{"formula": "TiVO4", "sg": "Imm2, #44", "xc": "vdW-DF", "V/N [Å3/atom]": 11.7}
{"formula": "β-MgPd3", "sg": "Pm-3m", "xc": "r²SCAN+rVV10", "V/N [Å3/atom]": 15.0}
{"formula": "D022 NbPd3", "sg": "I4/mmm", "xc": "CHGNet 0.3.0 (machine-learned potential)", "V/N [Å3/atom]": 15.7, "experiment": "volume 15.01 Å³/atom (diffraction)"}
{"formula": "Cd2Zn2Se2TeS", "sg": "P31m", "xc": "PET-MAD-S 1.6+D3(BJ) (machine-learned potential)", "V/N [Å3/atom]": 25.8}
{"formula": "BaSrZr2S6", "sg": "P-6m2, #187", "xc": "revPBE", "V/N [Å3/atom]": 26.1}
{"formula": "GeSn5N8", "sg": "Pm, #6", "case": "+2% equibiaxial strain in (001)", "xc": "MACE-MPA-0 (machine-learned potential)", "V/N [Å3/atom]": 16.6}
{"formula": "GaB5N4P2", "sg": "Amm2", "case": "at 1.5 GPa", "xc": "PBE+D3(BJ)", "V/N [Å3/atom]": 11.5}
{"formula": "Pb2FeTaO6", "sg": "Fm-3m, #225", "case": "4 GPa", "xc": "DFT-PBEsol", "V/N [Å3/atom]": 12.5}
{"formula": "CaZn2Ga2", "sg": "P4/nmm", "xc": "AM05", "V/N [Å3/atom]": 18.5}
{"formula": "Sr4ZrTi3O12", "sg": "Pmmm", "case": "at 2 GPa", "xc": "DFT-r2SCAN", "V/N [Å3/atom]": 12.4}
{"formula": "NaInHf2Se6", "sg": "Amm2", "case": "at 4 GPa", "xc": "PET-OMat-S (machine-learned potential)", "V/N [Å3/atom]": 24.9}
{"formula": "Tl4MnF7", "sg": "I-4m2, #119", "xc": "PBE+U", "V/N [Å3/atom]": 25.4}